{"formula": "GaAlSb2", "sg": "P3m1", "xc": "DFT (LDA)", "remark": "doubtful: the gap is so narrow that the bands may be crossed or inverted", "calculated band gap [eV]": 0.10}
{"formula": "cubic Zn4TeSe3", "sg": "P-43m, cubic", "xc": "PBE0@PBE", "calculated band gap [eV]": 2.63}
{"formula": "CuAlTe2", "sg": "I-42d", "case": "(110) surface, 4.2 Å film", "xc": "DFT-HSE06", "calculated band gap [eV]": 2.49, "measured": "bulk CuAlTe2 (I-42d): band gap = 2.06 eV"}
{"formula": "monoclinic In2Ga2P3Bi", "sg": "Cm, monoclinic", "case": "(0 1 0) slab, 6.1 Å slab", "xc": "DFT (LDA)", "calculated band gap [eV]": 0.18}
{"formula": "monoclinic In4TeS3", "sg": "Pm, monoclinic", "xc": "HSE06@PBE", "calculated band gap [eV]": 1.60}
{"formula": "wurtzite MgTe", "sg": "P63mc, hexagonal", "xc": "DFT-r2SCAN", "calculated band gap [eV]": 3.05, "measured": "band gap = 3.49 eV (β, wurtzite, direct)"}
{"formula": "orthorhombic AlGaN2", "sg": "Pmn21, orthorhombic", "xc": "HSE06@PBE", "calculated band gap [eV]": 4.05}
{"formula": "trigonal ZnCdTe2", "sg": "P3m1, trigonal", "case": "(11-20) slab, 6.8 Å slab", "xc": "HSE06@PBE", "calculated band gap [eV]": 2.61}
{"formula": "ZrSn2S6", "sg": "C2/m", "case": "sheet, 2 layers", "xc": "HSE06@PBE", "calculated band gap [eV]": 1.89}
{"formula": "rhombohedral GaIn2AlO6", "sg": "R3, rhombohedral", "xc": "HSE06@PBE", "calculated band gap [eV]": 3.70}
{"formula": "tetragonal ZnCuSrGe2", "sg": "I-4m2, tetragonal", "case": "(1 0 0) slab, 4.2 Å slab", "xc": "DFT (LDA)", "calculated band gap [eV]": 0.00}
{"formula": "α-V2O5", "sg": "Pmmn, orthorhombic", "case": "(0 1 0) slab, 11.5 Å slab", "xc": "DFT-PBE", "calculated band gap [eV]": 1.18, "measured": "bulk V2O5 (Pmmn): band gap = 2.4 eV"}